Mg6PtAg2 (P-3m1) was studied in EAM (force field), where its volume per atom equals 20.1 Å3/atom.
Within DFT-PBEsol, Eu2O2S (P-3m1) is found to have a volume per atom of 17.0 Å3/atom.
Within DFT-r2SCAN, HfWTi2O8 (Cmmm) is found to have a volume per atom of 11.2 Å3/atom.
NiAs-type AlAs (P63/mmc) was studied in MACE-MPA-0 (machine-learned potential), where its volume per atom equals 18.6 Å3/atom. In the lab, AlAs (F-43m) shows a volume of 22.67 Å³/atom (diffraction).
Ti3Co2Ga3 (P-62m) was studied in r2SCAN+rVV10, where its volume per atom equals 14.0 Å3/atom.
Ba3WO6 (C2/m) was studied in DFT-PBEsol, where its volume per atom equals 16.6 Å3/atom.
Cd4Zn6Se3STe6 (Cm) was studied in PET-MAD-S 1.6+D3(BJ) (machine-learned potential), where its volume per atom equals 27.8 Å3/atom.
BaSnO3 (R-3) was studied in SevenNet-l3i5+D3(BJ) (machine-learned potential), where its volume per atom equals 16.5 Å3/atom. Experimentally, BaSnO3 (Pm-3m) has a volume of 13.87 Å³/atom (diffraction).
BeZn3Te2S2 (Cmm2) was studied in DFT-HSE06, where its volume per atom equals 22.6 Å3/atom.
Ge2N2S (Cmc21) was studied in SevenNet-0 (machine-learned potential), where its volume per atom equals 16.1 Å3/atom.
Within r2SCAN+rVV10, CaCu2Si (P63/mmc) is found to have a volume per atom of 17.5 Å3/atom.
Ca2Hf3O8 (C2/m) was studied in MACE-MPA-0 (machine-learned potential), where its volume per atom equals 14.4 Å3/atom.